rock-salt RbBr (Fm-3m): theory against experiment

Melting point
- calculated, r²SCAN: 863 K
- measured: 680 °C, or 953 K (B1)
- measured: 682 °C, or 955 K (cubic)

Grüneisen parameter at 300 K
- calculated, PET-OMAD-S (machine-learned potential): 1.66
- calculated, a learned potential, quasi-harmonic to first order, on a structure that the potential relaxed and DFT didn't: 1.47
- calculated, GGA-PBEsol: 1.607
- calculated, GGA-PBE: 1.65
- calculated, LDA: 1.485
- measured: 1.43 (NaCl structure, 298 K, thermodynamic)
- measured: 1.37 (298.15 K, thermodynamic)
- measured: 1.42 (NaCl structure, from thermal data)
- measured: 1.47 (300 K)

Pressure slope of the gap
- calculated, r2SCAN+rVV10: 170 meV/GPa
- measured: 179 meV/GPa (NaCl structure, from shift of lowest exciton absorption peak, up to 3 kbar, UV absorption under pressure)